Computed values

Within WC, a neutral O vacancy in rock-salt ZnO in Fm-3m (32-atom cell) is found to have a computed widest gap near the Fermi level of 1.435 eV and a computed gap between filled and empty levels of 1.435 eV. As measured, undoped ZnO (hexagonal) has a band gap of 3.3 eV (4 K, direct).
Within HSE06, Sb substituting for Bi in Cs3Bi2Cl9 in P321 (1 in 4) is found to have a computed widest gap near the Fermi level of 3.732 eV and a computed gap between filled and empty levels of 3.732 eV. Experimentally, Cs3Bi2Cl9 (Pnma) has an optical gap of 3.28 eV (the energy of the exciton peak, at room temperature, by spectroscopic ellipsometry, on a single crystal).
rhombohedral RuLaBa2O6 in No. 148 was studied in HSE06 (remark: not the ground state), where its computed widest gap near the Fermi level equals 2.260 eV, its computed gap between filled and empty levels equals 2.260 eV and its largest spin moment on one atom equals 1.905 μB. Experiment gives RuLaBa2O6 (P-1) an ordered moment of 1.96 μB (powder, for Ru, neutron diffraction).
Within HISS, an atomically thin sheet of Sb2SeTe2 is found to have a computed widest gap near the Fermi level of 1.043 eV and a computed gap between filled and empty levels of 1.043 eV.
The neutral point defect V_Cu in orthorhombic CuBSSe in No. 24 (32-atom host supercell) was studied in TM, where its computed widest gap near the Fermi level equals 1.776 eV and its computed gap between filled and empty levels equals 0.000 eV.
A neutral Ba vacancy in Ba2CrNbO6 in Fm-3m (40-atom cell) was studied in HSE06 (remark: not the ground state), where its computed widest gap near the Fermi level equals 1.975 eV, its computed gap between filled and empty levels equals 0.000 eV, its net spin moment of the cell equals 10 μB and its largest spin moment on one atom equals 2.524 μB.
Sn substituting for In (site 3 of 3) in InAlSb2 in Pm (1 in 12) was studied in r2SCAN, where its computed widest gap near the Fermi level equals 0.706 eV and its computed gap between filled and empty levels equals 0.000 eV.
The point defect N_O (site 3 of 3) in monoclinic V2BeO6 in No. 5 (doped with 2.78% nitrogen) was studied in HSE06 (remark: doubtful: the cell isn't fully relaxed), where its computed widest gap near the Fermi level equals 2.711 eV, its computed gap between filled and empty levels equals 2.711 eV, its net spin moment of the cell equals 1 μB and its largest spin moment on one atom equals 0.700 μB.
The point defect Zr_Ca (site 2 of 2) in two-layer pseudowollastonite (calcium metasilicate) (1/6 substitution) was studied in PBEsol, where its computed widest gap near the Fermi level equals 4.511 eV and its computed gap between filled and empty levels equals 0.000 eV.
The neutral point defect Sc_In (site 1 of 2) in rhombohedral CrIn2ScS6 in No. 146 (40-atom host supercell) was studied in CAM-B3LYP, where its computed widest gap near the Fermi level equals 5.231 eV, its computed gap between filled and empty levels equals 5.231 eV, its net spin moment of the cell equals 12 μB and its largest spin moment on one atom equals 2.948 μB.
An atomically thin sheet of Mn2PbBr6 was studied in BEEF-vdW, where its computed widest gap near the Fermi level equals 1.990 eV and its computed gap between filled and empty levels equals 1.990 eV.
Within TM, Bi substituting for Si (site 3 of 5) in 15R-SiC in R3m (1 in 20) is found to have a computed widest gap near the Fermi level of 1.627 eV and a computed gap between filled and empty levels of 0.000 eV. When undoped SiC (15R, R3m) is measured, the band gap is 2.99 eV (indirect).
A neutral Te vacancy (site 3 of 4) in Pb6SSeTe4 in P1 (36-atom cell) was studied in HSE06, where its computed widest gap near the Fermi level equals 0.476 eV and its computed gap between filled and empty levels equals 0.476 eV.
Within HSE06, a neutral Te vacancy (site 5 of 7) in Be3Zn4Te7 in R3m (42-atom cell) is found to have a computed widest gap near the Fermi level of 1.517 eV and a computed gap between filled and empty levels of 1.517 eV.
Within HSE06+D3(BJ), the point defect Br_Te (site 4 of 4) in monoclinic Ga3In5Te4Se4 in No. 6 (1/8 substitution) (remark: doubtful) is found to have a computed widest gap near the Fermi level of 0.638 eV, a net spin moment of the cell of 0.000 μB and a largest spin moment on one atom of 0.000 μB.
Within r2SCAN0+SOC, the point defect Se_Pb in pyrite-type lead dioxide (1/8 substitution) (remark: doubtful) is found to have a computed widest gap near the Fermi level of 0.475 eV and a computed gap between filled and empty levels of 0.475 eV. In the lab, undoped PbO2 (β, P42/mnm) shows an optical gap of 1.7 eV.